Q: What does GGA-PBEsol give for Sc2Ge [P63/mmc]?
A: The density of states within about 0.2 eV of the Fermi level is 1.329 states/eV per atom, the shear modulus (Hill average) is 39.87 GPa, the Young's modulus (Hill average) is 103.8 GPa, the elastic constant C11 is 140.8 GPa, the elastic constant C12 is 95.68 GPa and the elastic constant C13 is 40.41 GPa.

Q: What does r²SCAN give for Rh (5 GPa)?
A: The density of states within about 0.2 eV of the Fermi level is 1.215 states/eV per atom and the mean Fermi velocity is 6.465 10⁵ m/s.

In the lab, CaF2 (Fm-3m) at ambient pressure shows a thermal conductivity of 10 W/(m K) (295 K).
Task: estimate the PET-MAD-S 1.6 (machine-learned potential) result for CaF2 [Fm-3m] (at 10 GPa).
Answer: mean lattice thermal conductivity at 300 K 19.28 W/(m K) and mean lattice thermal conductivity at 300 K with a single isotope of each element 19.47 W/(m K)

Task: estimate the GGA-PBEsol result for RuMo3N4 [No. 187] (remark: without LO-TO splitting).
Answer: top optical phonon 604 cm⁻¹

Task: estimate the r²SCAN result for VWSi4 [No. 65].
Answer: density of states within about 0.2 eV of the Fermi level 0.303 states/eV per atom, shear modulus (Hill average) 176.2 GPa, Young's modulus (Hill average) 412.9 GPa, Drude plasma energy (mean over directions) 3.869 eV, resistivity times mean free path, ρλ (mean over directions) 16.98 10⁻¹⁶ Ω m² and Poisson's ratio (Hill average) 0.172

Q: What does AM05 give for Sc2AlN3 [No. 156]?
A: The mean electron mass is 1.53 electron masses.

Q: What does r²SCAN give for TiAlRu2 [No. 123]?
A: The density is 8.285 g/cm³, the mean distance to the nearest neighbour is 2.617 Å, the lattice constant a is 3.035 Å, the lattice constant c is 6.025 Å and the mean distance from the Al site to its 8 nearest neighbours is 2.611 Å.

Q: What does GGA-PBEsol give for Ni2AgSn [No. 225]?
A: The lattice constant a is 6.088 Å, the density is 10.12 g/cm³ and the mean distance to the nearest neighbour is 2.636 Å.

In the lab, unstrained AlN (hexagonal, P63mc) shows a band gap of 6.3 eV.
Q: What does DFT-LDA give for AlN (+3% [11-20] uniaxial strain)?
A: The computed band gap is 3.97 eV.

In experiments on K (Im-3m), the volume is 75.62 Å³/atom (diffraction).
Task: estimate the PET-MAD-S 1.6 (machine-learned potential) result for K [Fm-3m].
Answer: volume 76.7 Å³ per atom

Q: What does AM05 give for TaTi2C3 [No. 164]?
A: The computed band gap is 0.00 eV.

Q: What does GGA-PBEsol give for Mo3Ni [No. 221]?
A: The volume is 14.0 Å³ per atom.